Simulation summary

We ran MACE-MPA-0 (machine-learned potential) on Ta4CoCu3Al4 [Amm2] (at 10 GPa) and found that its atomic volume is 13.7 A^3/atom.
We ran MACE-MPA-0 (machine-learned potential) on LuRu2BP [Cmcm] and found that its atomic volume is 14.8 A^3/atom.
We ran DFT-HSE06 on Cd6S2SeTe3 [P3m1] (-0.8% biaxial strain in the (10-10) plane) and found that its atomic volume is 30.6 A^3/atom.
When Cu2Se4Tl2Zr [C2/m, no. 12] is calculated with PET-MAD-S 1.6 (machine-learned potential), the atomic volume is 23.6 A^3/atom.
We ran PET-MAD-S 1.6 (machine-learned potential) on BaPb4Te5 [Immm, no. 71] and found that its atomic volume is 36.8 A^3/atom.
When C6F4I2 [P21/c, no. 14] (1.5 GPa) is calculated with r²SCAN+D3(BJ), the atomic volume is 16.0 A^3/atom. When C6F4I2 (P21/c) at ambient pressure is measured, the volume is 17.39 Å³/atom (180 K, diffraction).
We ran MACE-MPA-0 (machine-learned potential) on Cu2RuSc4Zn [R-3m, no. 166] and found that its atomic volume is 17.4 A^3/atom.
When EuCo4P3 [P4/mmm] is calculated with DFT-PBEsol, the atomic volume is 13.2 A^3/atom.
When B2 NiAl [Pm-3m] is calculated with DFT-r2SCAN, the atomic volume is 11.7 A^3/atom. As measured, it has a volume of 11.96 Å³/atom (diffraction).
When Sr2PtAl [R3m] (-1.2% biaxial strain in the (0001) plane) is calculated with DFT-HSE06, the atomic volume is 33.8 A^3/atom.
We ran DFT-PBEsol on LaYbSe2S [Cmc21] (+1.5% uniaxial strain along [010]) and found that its atomic volume is 25.1 A^3/atom.
We ran DFT-PBEsol on OTi6 [P-31c, no. 163] (+3.6% (10-10) biaxial strain) and found that its atomic volume is 15.4 A^3/atom. Experiment gives unstrained OTi6 (P-31c) a volume of 15.49 Å³/atom (diffraction).
When Ag2AsKO4 [I222, no. 23] is calculated with MACE-MPA-0 (machine-learned potential), the atomic volume is 16.5 A^3/atom. Measurements on Ag2AsKO4 (I-42m) find a volume of 15.42 Å³/atom (293 K, diffraction).
When Se3Zr [Cmcm, no. 63] (2 GPa) is calculated with rev-vdW-DF2, the atomic volume is 22.3 A^3/atom. Measurements on Se3Zr (P21/m) at ambient pressure find a volume of 23.89 Å³/atom (diffraction).
When Zr3Pd [Pm-3n] is calculated with DFT-r2SCAN, the atomic volume is 20.5 A^3/atom.
We ran DFT-r2SCAN on AsLaRb [Imm2, no. 44] and found that its atomic volume is 33.8 A^3/atom.